First-principles data

MnPd in P4/mmm / DFT-PBEsol / E_f: -0.18 eV per atom
GaYN2 in R-3m / B3LYP / calculated minimum direct band gap: 3.539 eV
CdTe (cadmium(II) telluride) / GW (G0W0@PBE) / calculated minimum direct band gap: 1.256 eV [observed: band gap = 1.44 eV (cubic, direct)]
HfLa2N2Te2 in P-6m2 / r²SCAN+rVV10 / D(E) averaged from about 0.2 eV below to about 0.2 eV above E_F: 0.356 states/eV per atom
TiHgNSb in P3m1, external pressure of 4 GPa / CHGNet 0.3.0 (machine-learned potential) / volume: 22.3 Å³/atom
NaCl-type tin monophosphide, uniaxially strained by +3% along [001] / DFT-PBEsol / ρ: 5.810 g/cm³ / ⟨d_NN⟩: 2.744 Å / minimum distance from P to its nearest neighbors: 2.744 Å / first-shell P bond distance (max.): 2.840 Å / average Poisson strain: -0.473 % [observed: SnP (NaCl type, Fm-3m): density = 5.86 g/cm³ (high-pressure phase quenched to ambient, powder X-ray diffraction)]
WSnTe8 in P422 / PET-OMat-S (machine-learned potential) (remark: without LO-TO splitting) / top zone-centre optical mode: 159 cm⁻¹
MgHfO3 (magnesium hafnate) in P4mm / GW (G0W0@PBE) / calculated energy gap: 3.38 eV
NiAl2 in P-3m1, -2.4% uniaxial strain along [0001], other dimensions held / DFT-r2SCAN / D(E) averaged from about 0.2 eV below to about 0.2 eV above E_F: 0.375 states/eV per atom
Cs2Fe4Zn2O7 in P42/mnm / PBE+U / a-axis lattice constant: 11.07 Å / c-axis lattice parameter: 3.670 Å
B2 ZnAu in Pm-3m / SevenNet-0 (machine-learned potential) / volume: 16.4 Å³/atom [observed: volume = 15.58 Å³/atom (diffraction)]
TaIrO4 in Cmmm / CHGNet 0.3.0 (machine-learned potential) / wavenumber of the lowest-lying optical phonon at the Brillouin zone centre (negative if imaginary): 36.80 cm⁻¹
Ga2ScIn3N6 in C2 / DFT-HSE06 / calculated minimum direct band gap: 2.344 eV
ordered Sr0.5Ca0.5Zr0.5Ti0.5O3 in P-42c, under uniaxial strain of +2% in the [001] direction, other dimensions fixed / DFT-HSE06 / calculated energy gap: 4.38 eV
Al5InGa2Sb2As6 in Pm / DFT-PBEsol / electron effective mass: 0.07 m₀
GaB2N2P in P3m1, on the lattice of AlB2N2P / DFT-PBEsol / directionally averaged hole effective mass (harmonic mean): 0.371 m₀ / Hill shear modulus: 135.5 GPa / E_VRH: 341.1 GPa / elastic stiffness c11: 394.9 GPa / elastic stiffness c12: 169.8 GPa
Sn5C7Si4 in P3m1 / DFT (LDA) / D(E) averaged from about 0.4 eV below to about 0.4 eV above E_F: 0.265 states/eV per atom
Nb4MnS8 in P63/mmc / DFT-PBE (remark: not the ground state) / calculated energy gap: 0.00 eV
SnSi3Ge4 in Cm, Cm order with 46% unlike pairs / DFT-PBE / volume: 23.7 Å³/atom
ordered Ga0.5Al0.5P0.25Sb0.75 in Pm, ε_biax = +0.75% in the (001) plane / MACE-MPA-0+D3(BJ) (machine-learned potential) / energy difference ΔE with respect to the unstrained lattice: 1.071 meV atom⁻¹ / average in-plane normal stress (+ tensile, − compressive): 0.849 GPa
LiFeN in P63mc, +0.75% uniaxial strain along [0001] / MACE-MPA-0 (machine-learned potential) (remark: doubtful: it relaxed to a cell whose proportions differ from the given one's by over 8%) / wavenumber of the lowest-lying optical phonon at the Brillouin zone centre (negative if imaginary): 20.31 cm⁻¹
InAl3N4 in Cm, -3% uniaxial strain along [010] / HSE06@PBE / calculated minimum direct band gap: 3.345 eV
MoSSe in P-6m2 / revPBE / calculated minimum direct band gap: 0.846 eV
BiSbS3 in R3m / HSE06@PBE / calculated energy gap: 0.81 eV
tetragonal YOCl in P4/nmm, +3% biaxial strain in the (110) plane / DFT-PBE / volume: 18.0 Å³/atom [observed: unstrained YOCl (P4/nmm): volume = 16.75 Å³/atom (diffraction)]
Fe2K4Rb2O5 in C2/m / DFT-r2SCAN / largest local magnetic moment (spin contribution): 3.480 μB
VTiSi4 in Amm2, uniaxially strained by -1.5% along [001] / DFT-PBE / first-shell Si bond distance (max.): 3.004 Å / average Poisson strain: 0.320 %
ordered K0.5Li0.5TaO3 in R3m / LAK (remark: doubtful) / directionally averaged hole effective mass (harmonic mean): 1.992 m₀
AgNaClI in R3m, external pressure of 2 GPa / DFT-PBE / a-axis lattice constant: 4.251 Å / c-axis lattice parameter: 19.66 Å / ρ: 4.746 g/cm³ / ⟨d_NN⟩: 2.835 Å / average distance from the Ag site to its 6 nearest neighbors: 2.930 Å
NiPt2Co in P3m1 / PET-OMat-S (machine-learned potential) / wavenumber of the lowest-lying optical phonon at the Brillouin zone centre (negative if imaginary): 44.44 cm⁻¹
Al2Nb3Hf3C4 in P-3m1, uniaxially strained by +0.75% along [0001] / DFT-PBE / D(E) averaged from about 0.4 eV below to about 0.4 eV above E_F: 0.316 states/eV per atom / energy difference ΔE with respect to the unstrained lattice: 0.562 meV atom⁻¹ / longitudinal stress in uniaxial tension (+) or compression (−): 2.025 GPa
WNi in P4/mmm / PET-OMat-S (machine-learned potential) / volume: 13.4 Å³/atom